Computed values

* orthorhombic perovskite TiBaO3, under biaxial strain of +3.6% in the (001) plane: rigid-ion Morse (force field) (remark: doubtful) mean atomic volume 13.5 Å^3/atom [observed: unstrained TiBaO3 (Amm2): volume = 12.85 Å³/atom (diffraction)]
* CuAuRb2O2 (C2/m): PBE+U+D4 (remark: doubtful) me* 1.02 m₀
* Bi6AlTl5 (I4/mmm): PET-OMAD-S (machine-learned potential) bulk elastic modulus 45 GPa
* ordered WS1.5Se0.5 (P3m1), uniaxial strain ∥ [11-20]: +2%: GFN1-xTB (tight binding) computed energy gap 1.38 eV
* Ti3Nb2N5 (R-3m): rev-vdW-DF2 density of states N(E) averaged over approximately EF ± 0.2 eV 0.402 states/eV per atom
* Co6HgSn (R-3m): GGA-PBEsol crystallographic density Dx 11.03 g cm⁻³, average distance from each atom to its closest neighbor 2.510 Å, lattice constant a 4.152 Å, unit-cell edge length c 20.37 Å, average distance from the Co site to its first coordination shell 2.617 Å
* BaHf2O5 (C2/m), +2.25% uniaxial strain along [010], other dimensions held: GGA-PBEsol strain energy 6.574 meV per atom, uniaxial stress (tension positive) 6.537 GPa
* ReMo3S8 (P-6m2), under biaxial strain of +3% in the (0001) plane: r²SCAN magnetization M 0.06 μB/atom
* Al7Au3Lu (R-3c), uniaxial strain ∥ [11-20]: +1%: r²SCAN density of states N(E) averaged over approximately EF ± 0.4 eV 0.179 states/eV per atom, strain energy 0.728 meV per atom, uniaxial stress (tension positive) 1.348 GPa
* GeSn8C (Imm2): MACE-MPA-0 (machine-learned potential) mean atomic volume 29.4 Å^3/atom
* Fe5Mn3 (Cmm2): GGA-PBEsol first-shell Mn bond distance (max.) 2.433 Å
* AlCd3Au3As (Pmm2), at the lattice parameters of Pt3Cd3AlAs: GGA-PBE computed energy gap 0.00 eV
* Ti2ZrBa3O9 (Amm2), (001)-plane biaxial strain: +2%, cell clamped out of plane: r2SCAN+D3(BJ)-ATM (remark: doubtful) orientationally averaged effective hole mass (harmonic average) 1.505 m₀
* AlInPSb (P3m1): rSCAN density of states N(E) averaged over approximately EF ± 0.2 eV 0.037 states/eV per atom
* Cs2AgInBr6 (P4/mmm): GGA-PBEsol ΔEf -1.26 eV/atom
* C14 Zn2Ti, under biaxial strain of -1.5% in the (0001) plane: GGA-PBEsol mean atomic volume 14.1 Å^3/atom [observed: unstrained Zn2Ti (P63/mmc): volume = 15.19 Å³/atom (diffraction)]